First-principles data

- tetragonal TiPbO3: PET-OMAD-S (machine-learned potential) (remark: doubtful: it relaxed to a cell whose proportions differ from the given one's by over 8%) average volume per atom 13 Å3/atom; vs experiment: volume 12.63 Å³/atom (diffraction)
- silver niobium oxide (AgNbO3) (Cmcm, no. 63), +0.5% uniaxial deformation along [001]: DFT (PBEsol) average volume per atom 12 Å3/atom; vs experiment: unstrained AgNbO3 (Pbcm): volume 12.15 Å³/atom (292 K, diffraction)
- AlB5P6 (Amm2, no. 38): GFN1-xTB (tight binding) average volume per atom 18 Å3/atom
- Si2GeC (P3m1, no. 156): DFT (PBE) average volume per atom 16 Å3/atom
- In2AlSb3 (I-4m2): DFT (PBEsol) average volume per atom 33 Å3/atom
- CaFCl (F-43m, no. 216): DFT (LDA) average volume per atom 18 Å3/atom; vs experiment: CaFCl (P4/nmm): volume 17.23 Å³/atom (diffraction)
- strontium niobium tungsten oxide (Sr2NbWO6) (P4/m, no. 83), under an applied pressure of 8 GPa: DFT (r2SCAN) average volume per atom 12 Å3/atom
- GaBP2 (R3m, no. 160): DFT (PBEsol) average volume per atom 16 Å3/atom
- GaN5O14 (I-4, no. 82): rev-vdW-DF2 average volume per atom 13 Å3/atom; vs experiment: GaN5O14 (C2): volume 12.78 Å³/atom (173 K, diffraction)
- potassium indium titanium oxide (KInTi2O6) (I-42m, no. 121), under an applied pressure of 4 GPa: DFT (PBEsol) average volume per atom 11 Å3/atom
- Si3P4 (P6_3/m, no. 176), under an applied pressure of 1 GPa: MACE-MPA-0+D3(BJ) (machine-learned potential) average volume per atom 20 Å3/atom
- indium copper oxide (InCu7O4) (C2/m, no. 12): optB88-vdW average volume per atom 15 Å3/atom
- hafnium titanium nitride (Hf3Ti4N7) (Immm, no. 71): DFT (PBE) average volume per atom 11 Å3/atom
- Zr3PtS8 (R-3m), -2% biaxial strain in the (11-20) plane: DFT (PBE) average volume per atom 22 Å3/atom
- In (Im-3m): DFT (PBE) average volume per atom 28 Å3/atom; vs experiment: In (I4/mmm): volume 26.02 Å³/atom (diffraction)
- intermetallic Ag2Cu3NiSn2 (Pm, no. 6), -3% uniaxial deformation along [010]: PET-OMat-S (machine-learned potential) average volume per atom 16 Å3/atom